DFT results

Compound & Space group & System & expt. & Theory & Remark & Maximum zone-center phonon frequency (no LO-TO splitting) [cm-1] \\
\hline
orthorhombic ordered CdSe0.6Te0.4 & Imm2 & (010) biaxial strain, ε = +0.8% & - & bond-order (force field) & without LO-TO splitting & 220 \\
rhombohedral Sr3Ca3SnS8 & R-3m & +3% strain along [11-20], no Poisson relaxation & - & PBEsol & without LO-TO splitting & 261 \\
rhombohedral MgCdHg3S5 & R3m & - & - & PBEsol & without LO-TO splitting & 352 \\
triclinic AgSnF6 & P-1 & - & - & PET-OMAD-S (machine-learned potential) & without LO-TO splitting & 579 \\
orthorhombic Rb2K3AgO2Te & Pmm2 & (100) biaxial strain, ε = +3% & - & r2SCAN & without LO-TO splitting & 507 \\
monoclinic AgMnO2 & C2/m & (100) biaxial strain, ε = +2% & - & PET-OMat-S (machine-learned potential) & not the ground state; without LO-TO splitting & 568 \\
orthorhombic ordered HgSe0.6Te0.4 & Imm2 & - & - & r2SCAN & without LO-TO splitting & 168 \\
rhombohedral VNb4 & R-3m & - & - & PBEsol & without LO-TO splitting & 203 \\
trigonal GeZr2S3Se3 & P3m1 & - & - & rVV10 & without LO-TO splitting & 316 \\
tetragonal Ta2Mo3 & I4/mmm & with the lattice vectors of W2Mo3 & - & SevenNet-0 (machine-learned potential) & without LO-TO splitting & 195 \\
body-centered tetragonal ZnO & - & - & ZnO (P63mc): highest zone-centre phonon = 551.7 cm⁻¹ (single crystal, 10 K, inelastic neutron scattering) & PBEsol & without LO-TO splitting & 572 \\
RbCuO2 & Cmcm & - & - & r2SCAN & without LO-TO splitting & 684 \\
tetragonal LaRh2B2O & I4/mmm & +1.5% shear, axes [110] and [001] & - & PET-MAD-S 1.6 (machine-learned potential) & without LO-TO splitting & 669 \\
rhombohedral SrPtPdZn & R3m & - & - & PBEsol & without LO-TO splitting & 218 \\
rhombohedral CuAl4 & R-3m & - & - & HISS & without LO-TO splitting & 328 \\
tetragonal CaAgZnSi2 & I-4m2 & (001) biaxial strain, ε = +1.5% & - & LDA & without LO-TO splitting & 469 \\